| Formula | Space group | System | experiment | Method | Remark | Result |
|---|---|---|---|---|---|---|
| MoO3 (molybdenum trioxide) | #40 | - | MoO3 (Pnma): volume = 12.68 Å³/atom (293 K, diffraction) | SevenNet-0+D3(BJ) (machine-learned potential) | - | average volume per atom 15.6 Å³ per atom |
| NbTaAg2O6 | #8 | - | - | MACE-MPA-0 (machine-learned potential) | doubtful | heat of formation -2.02 eV atom⁻¹ |
| TaGeSi | P3212 | +1% biaxial strain in the (11-20) plane | - | DFT-PBEsol | - | average volume per atom 15.3 Å³ per atom |
| NbTi3Si4 | #47 | - | - | DFT (r2SCAN) | - | ρ_calc 4.893 g cm⁻³; mean nearest-neighbor separation 2.598 Å; unit-cell edge length a 3.580 Å; lattice parameter b 4.365 Å; lattice parameter c 7.576 Å; ⟨dNN⟩ (Nb site, 12-fold coordination) 2.784 Å |
| GeBiGaSe4 | #119 | - | - | DFT-PBE | - | DOS within ~0.2 eV of EF 0.292 states/eV per atom |
| LaSb2FeO6 | #146 | - | - | PET-OMat-S (machine-learned potential) | doubtful: it relaxed to a cell whose proportions differ from the given one's by over 8% | lowest zone-center optical phonon frequency (negative if imaginary) 41.01 cm^-1 |
| Sn2Cu2AuAg3 | #6 | +3% biaxial strain in the (010) plane | - | DFT-PBEsol | - | unit-cell edge length a 6.020 Å; lattice parameter b 4.374 Å; lattice parameter c 6.045 Å; ρ_calc 10.59 g cm⁻³; mean nearest-neighbor separation 2.735 Å; minimum first-shell distance around Ag 2.689 Å |
| Al2YLaO6 | #121 | +1.6% uniaxial strain along [100], other dimensions held | - | DFT (r2SCAN) | - | effective mass of electrons 0.65 m_0 |
| SnZrS4 | #164 | - | - | PBE+D3(BJ) | - | average volume per atom 22.2 Å³ per atom |
| ordered Ge1.5Si1.5N4 | #174 | - | - | PET-MAD-S 1.6+D3(BJ) (machine-learned potential) | - | heat of formation -0.80 eV atom⁻¹ |
| HfGeSi4N8 | #6 | - | - | DFT-PBEsol | - | average volume per atom 11.7 Å³ per atom |
| CdAs | #61 | +1.6% biaxial strain in the (001) plane | - | DFT-PBEsol | - | average volume per atom 23.8 Å³ per atom |